formula, space group, system, theory, result, experiment
Hg₂Zn₄SeSTe₄, #5, -, r²SCAN, mean bond length between the Zn site and its 4 nearest neighbours 2.594 Å, -
CrHgSbO₄, #62, -, PBE+U, maximum spin magnetic moment on a single atom 3.670 Bohr magnetons, -
palladium selenide PdSe₂, #205, "ε_[111] = -3%, uniaxial", PBEsol+SOC, calculated band gap 0.00 eV, "unstrained PdSe2 (Pbca): band gap 0.4 eV (powder, resistivity)"
beta-FeB, #62, -1.2% (100) biaxial strain, GGA-PBE, calculated band gap 0.00 eV, "unstrained FeB (Pnma): band gap 0 eV (a metal, no gap)"